Calculations on BaFeSi4O10 (P4/ncc) with DFT (PBEsol) yield a bulk modulus of 88 GPa. Experimentally, it has a bulk modulus of 62 GPa (gillespite I (tetragonal), single crystal, isothermal, static compression).
With BEEF-vdW, we obtain for alpha-quartz-type GaAsO4 (P3121) a lattice constant a of 5.118 Å and a lattice constant c of 11.673 Å. Measurements on it find a = 5 Å (low quartz type).
With r²SCAN-L, we obtain for vysotskite (palladium sulfide) (No. 84) a formation energy of -0.44 eV/atom. In experiments on PdS (P42/m), the formation enthalpy is -0.389 eV/atom.
With optB86b-vdW, we obtain for ZrS3 (P21/m) (remark: without LO-TO splitting) a highest zone-center phonon of 506 cm-1. When it is measured, the highest zone-centre phonon is 529 cm⁻¹ (298 K, Ag mode, Raman).
With rVV10, we obtain for Gd3Ga5O12 (Ia-3d) a longitudinal speed of sound of 6.13 km/s, a transverse speed of sound of 3.34 km/s and a Debye temperature of 480 K. Experiment gives Gd3Ga5O12 (Ia-3d) a longitudinal speed of sound of 6.4 km/s (garnet, single crystal, 293 K, Hill average of single-crystal constants, adiabatic, ultrasonic pulse), a transverse speed of sound of 3.529 km/s (garnet, single crystal, 298 K, Hill average of single-crystal constants, adiabatic, ultrasonic pulse) and a Debye temperature of 512 K (garnet, single crystal, from elastic constants, from measured elastic constants, Brillouin scattering).
Calculations on CaFeSi2O6 (C2/c) with DFT (PBE) yield a volume of 11.5 Å³/atom. In the lab, it shows a volume of 11.25 Å³/atom (diffraction).
With BEEF-vdW, we obtain for Cs₂ZnGe₃Se₈ (No. 19) a calculated least direct gap of 1.39 eV. Experiment gives Cs2ZnGe3Se8 (P212121) a band gap of 2.31 eV (orthorhombic).
Calculations on A15 niobium-tin with DFT (PBE) yield a magnetic moment of 0.00 μB/atom.
Calculations on zinc oxide with r²SCANh (remark: of the electrons alone, at long wavelengths) yield a refractive index of 1.98 and a birefringence of 0.0159. In the lab, it shows a refractive index of 2 (wurtzite, 300 K) and a size of the birefringence of 0.016 (hexagonal, at 589 nm).
Calculations on AlB2-type CrB2 (P6/mmm) with BLYP yield a formation energy of -0.26 eV/atom. Experiment gives it a formation enthalpy of -31 kcal/mol (C32, hexagonal).
Calculations on orthorhombic iron ditelluride (at the r²SCAN equilibrium geometry) with CAM-B3LYP yield a calculated band gap of 3.57 eV. When it is measured, the band gap is 0.92 eV (marcasite, polycrystal, thermal gap, from data above 600 K).
Calculations on α-BaZn₂As₂ with B3LYP yield a calculated band gap of 1.28 eV. In the lab, BaZn2As2 (tetragonal ThCr2Si2-type (beta), I4/mmm) shows a band gap of 0.23 eV (ceramic, four-probe dc conductivity).
Calculations on 1:2 ordered perovskite barium magnesium tantalate (at the r²SCAN equilibrium geometry) with PBE0 yield a calculated least direct gap of 5.82 eV.
Calculations on beta-K2SO4-type barium orthosilicate with r²SCAN+D4 yield a formation energy of -3.31 eV/atom. In the lab, it shows a formation enthalpy of -2272.3 kJ/mol (orthorhombic, 298 K).
Calculations on Cs3Cu2I5 (Pnma) with HSE06+D3 yield a volume of 39.8 Å³/atom. As measured, it has a volume of 42.61 Å³/atom (diffraction).
With DFT (r2SCAN), we obtain for rhombohedral boron carbide (using r2SCAN+D4 cell and atomic positions) an electronic permittivity of 7.84.
Calculations on L12 Cu₃Au with r²SCAN+rVV10 yield an isotropic shear modulus of 55.3 GPa, an isotropic Young's modulus of 150 GPa, an isotropic Poisson's ratio of 0.354, an elastic constant C11 of 213 GPa, an elastic constant C12 of 149 GPa and an elastic constant C13 of 149 GPa. When it is measured, the C11 is 190.7 GPa (fcc, single crystal, ordered) and the C12 is 138.3 GPa (fcc, single crystal, ordered). When Cu3Au (fcc, Fm-3m) is measured, the Young's modulus is 114.74 GPa (polycrystal).
Calculations on brucite (magnesium hydroxide) with r²SCAN+rVV10 (remark: the highest of several in any direction) yield a LO phonon at Γ of 3844 cm⁻¹.
Calculations on orthorhombic cesium lead bromide (No. 62) with rev-vdW-DF2 (remark: it relaxed far from the starting structure) yield a formation energy of -1.33 eV/atom.
With RPBE, we obtain for Eu₃Sb₄S₉ (No. 62) (remark: it relaxed far from the starting structure) a volume of 27.0 Å³/atom. Measurements on Eu3Sb4S9 (Pnma) find a volume of 24.77 Å³/atom (diffraction).
Calculations on TmPt₂ (No. 227) with vdW-DF2 yield a formation energy of -1.08 eV/atom.
With PBE+D3, we obtain for YbPO4 (I41/amd) a volume of 11.8 Å³/atom. When it is measured, the volume is 11.52 Å³/atom (diffraction).
With RPBE, we obtain for C15 GdPt₂ a volume of 19.6 Å³/atom. When it is measured, the volume is 18.54 Å³/atom (diffraction).
Calculations on PrPt (No. 62) with r²SCAN+D4 yield a lattice constant a of 7.409 Å, a lattice constant b of 4.592 Å and a lattice constant c of 5.738 Å.